PBE+D3 gives InP a volume per atom of 26.2 A^3/atom. Measurements on it find a volume of 25.03 Å³/atom (diffraction).

GW (G₀W₀@PBEsol) gives Li2O in Fm-3m (-1% biaxial strain in the (001) plane) a calculated smallest direct gap of 8.067 eV.

r²SCAN gives La3ScN in No. 221 a Poisson's ratio (Hill) of 0.269, a longitudinal wave velocity of the polycrystalline aggregate of 4.184 km s⁻¹, a polycrystalline transverse sound velocity of 2.353 km s⁻¹ and a θ_D from elastic constants of 257.2 K.

GGA-PBEsol gives LiRhIn2 in No. 225 a density of 8.497 g/cm³, a mean distance to the closest neighbouring atom of 2.783 Å, a unit-cell edge length a of 6.426 Å and a ⟨d⟩ from the In site to its 8 NNs of 2.783 Å.